Computed values

ScInN2 (P2/m) | DFT (PBEsol) | electron effective mass: 0.43 m0
ordered Sb2S0.5Se2.5, neutral vacancy on the selenium sublattice (site 2 of 3) in a sheet, 20-atom cell, from the pure elements | DFT (PBEsol) | defect formation enthalpy ΔHf: 1.31 eV
CHf2N(010) surface (#12), 6.5 Å film | rev-vdW-DF2 | calculated bandgap energy: 0.00 eV
Ga3Al2InN6 (P31m) | r²SCAN+rVV10 | volume: 11.6 A^3/atom
MnP-type nickel monosilicide(100) surface (#62), 5.2 Å film | revPBE (remark: doubtful: it includes the strain energy of another functional's geometry) | γ_surf: 2.05 J/m²
CGe2Si2Sn (#1), nitrogen at the carbon position (3-fold site), 1 in 6 | DFT (r2SCAN) | D(E) averaged from about 0.4 eV below to about 0.4 eV above EF: 0.118 states/eV per atom
CaZn2As2 (P-3m1) | DFT (r2SCAN) | lattice parameter a: 4.148 Å | c-axis length: 6.994 Å; vs experiment: a = 4.162, c = 7.01 Å (diffraction)
ThAl2 (P6/mmm), (11-20) surface, 11.0 Å film | DFT (r2SCAN) | average nearest-neighbour interatomic distance: 2.797 Å | geometric slab thickness excluding atomic radii: 9.049 Å | shortest interatomic distance: 2.535 Å
CoFe (#164), nickel at the cobalt position, under +1.5% of biaxial strain in the (0001) plane, 25% Ni | DFT (PBEsol) (remark: not the ground state; doubtful: the run may have ended in a false, metastable or unconverged electronic or spin state) | D(E) averaged from about 0.4 eV below to about 0.4 eV above EF: 1.468 states/eV per atom | electron spin polarization in an energy window around EF: -0.66 %
CoO2Pd delafossite(11-20) surface, 4.2 Å film | DFT-LDA | work function φ: 5.03 eV; vs experiment: CoO2Pd (R-3m): work function = 7.8 eV (single crystal, (0001) face, scanning tunnelling microscopy)
CNTi2(001) surface (#59), 6.0 Å film | DFT (PBEsol) | D(E) averaged from about 0.2 eV below to about 0.2 eV above EF: 0.631 states/eV per atom
Al5As6Ga2P (#8) | DFT (PBEsol) (remark: doubtful: it includes the strain energy of another functional's geometry) | ΔEf: -0.41 eV/atom